Calculated properties

1. skutterudite CeRu4As12: r2SCAN (remark: without LO-TO splitting) top optical phonon 265 cm⁻¹
2. hexagonal yttrium phosphate (space group No. 180): r2SCAN highest phonon frequency 1179 cm-1, highest longitudinal phonon frequency at gamma 1173 cm-1, mean phonon frequency 477 cm-1, Debye temperature of the mean phonon frequency 915 K, widest phonon gap 330 cm-1, zero point energy 88.7 meV/atom
3. AgPtAsO6 (space group No. 163): r2SCAN states at Fermi level with spin-orbit coupling 0.31 per eV per atom
4. HfB2O5 (space group No. 14): r2SCAN highest mode slope 5.0 cm-1/GPa, highest mode Gruneisen parameter 1.03, least Gruneisen parameter of modes from 50 cm-1 0.01, bulk modulus 237 GPa [measured: bulk modulus = 223 GPa (single crystal, synchrotron single-crystal X-ray diffraction in a diamond anvil cell)]